Q: What does r2SCAN meta-GGA give for the (051) surface of ZrSb2 in Pnnm?
A: The work function is 4.39 eV.

Task: estimate the r2SCAN+rVV10 result for palladium iodate (Pd(IO₃)₂) in Pbca.
Answer: exfoliation energy 49.5 meV/Å² and exfoliation energy without the dispersion term 28.9 meV/Å²

Q: What does DFT (PBEsol) give for the (101̄1) surface plane of Cr₇Nb₆ in R3̄m (no spin)?
A: The surface energy is 3.16 J/m².

Task: estimate the r2SCAN meta-GGA result for GeNiSc₂ in P2₁/m.
Answer: shear modulus 56 GPa and Young's modulus 142 GPa

Task: estimate the r2SCAN meta-GGA result for the (011) surface plane of anticotunnite magnesium silicide.
Answer: surface energy 0.78 J/m²

Task: estimate the r2SCAN meta-GGA result for rock-salt ScP in Fm-3m.
Answer: bulk modulus 103 GPa

Q: What does HSEsol give for Al₁₆Bi₈PoSe₃₁ in P1?
A: The net moment is 0.00 μB per atom.

Q: What does HSE06 hybrid DFT give for LaMnNbO₆Sr in Pc?
A: The volume is 13.2 Å³ per atom.

Q: What does HSE06 hybrid DFT give for In31TcTe16S32 in P1?
A: The theoretical band gap is 1.70 eV.

Q: What does r2SCAN meta-GGA give for the (100) surface plane of spinel Cr₂CuSe₄?
A: The adsorption energy of whole H2O in r2SCAN is -0.83 eV.

Q: What does r2SCAN+rVV10 give for the (010) surface of C49 TiSi2 in Cmcm?
A: The work function is 4.25 eV.
Experiment gives TiSi2 (Fddd) a work function of 4 eV (approximate mid-value of reported values).

Task: estimate the HSE06 hybrid DFT result for La₂N₃Si in Cmce.
Answer: theoretical band gap 0.00 eV

Task: estimate the HSE06 hybrid DFT result for terbium orthoferrite (TbFeO₃) in Pnma (remark: 4f moments left out).
Answer: net moment 0.00 μB per atom

Task: estimate the DFT (PBEsol) result for B₃₂C₁₆FeLa₁₆Pd₃₁ in I4̄2m.
Answer: net moment 0.00 μB per atom

Q: What does r2SCAN meta-GGA give for Ba₅Ga₄Se₁₀ in C2?
A: The volume is 30.4 Å³ per atom.

Q: What does r2SCAN meta-GGA give for CaZn₁₂ in I4/mmm?
A: The energy of formation is -0.15 eV per atom.

Q: What does r2SCAN meta-GGA give for C₁₆IrW₁₅ in Fmm2?
A: The net moment is 0.00 μB per atom.

Task: estimate the r2SCAN meta-GGA result for the (100) surface plane of rock salt zirconium nitride.
Answer: adsorption energy of whole NH3 in r2SCAN -0.86 eV

Q: What does r2SCAN+rVV10 give for As₄Be₂SiSn in I4̄?
A: The shear modulus is 54 GPa and the Young's modulus is 130 GPa.

Task: estimate the r2SCAN meta-GGA result for NbPd15B8 in Cm.
Answer: volume 12.8 Å³ per atom

Task: estimate the r2SCAN meta-GGA result for TiAu3 in Pmmn.
Answer: bulk modulus 160 GPa

Task: estimate the DD-r2SCANH with spin-orbit coupling result for Ag₂S₄SiSr in I222.
Answer: excess of the least direct gap over the band gap by DD-r2SCANH 0.38 eV

Task: estimate the HSE06 hybrid DFT result for B₂BaO₆Pb in R3̄.
Answer: net moment 0.00 μB per atom

Task: estimate the an optimally tuned hybrid with spin-orbit coupling result for Cd3BeTe4 in P-43m.
Answer: theoretical band gap 2.36 eV

Task: estimate the r2SCAN+rVV10 result for GaLi₂ in Cmcm.
Answer: volume 15.1 Å³ per atom
When GaLi2 (Cmcm) is measured, the volume is 15.83 Å³/atom (diffraction).

Task: estimate the RPBE result for the (103) surface of Mn2FeAl3 in P4/mmm.
Answer: adsorption energy of C by RPBE 2.14 eV

Q: What does r2SCAN+rVV10 give for the (100) surface plane of As₄Se₈Si in F4̄3m?
A: The ionization potential is 5.20 eV.

Q: What does r2SCAN+rVV10 give for Se₄TiV in P2/m?
A: The energy of formation is -1.07 eV per atom.

Task: estimate the r2SCAN meta-GGA result for the (023) surface of Nb4SiC2 in Cmcm.
Answer: work function 3.75 eV

Task: estimate the r2SCAN meta-GGA result for Sc₂Te₄Zr in C2/m.
Answer: net moment 0.00 μB per atom

Task: estimate the r2SCAN meta-GGA result for Mg₂O₅S in C2/m.
Answer: volume 12.6 Å³ per atom

Q: What does HSE06 hybrid DFT give for rock salt yttrium nitride?
A: The theoretical least direct gap is 1.56 eV.
As measured, it has a smallest direct gap of 1.45 eV (powder, optical absorption edge).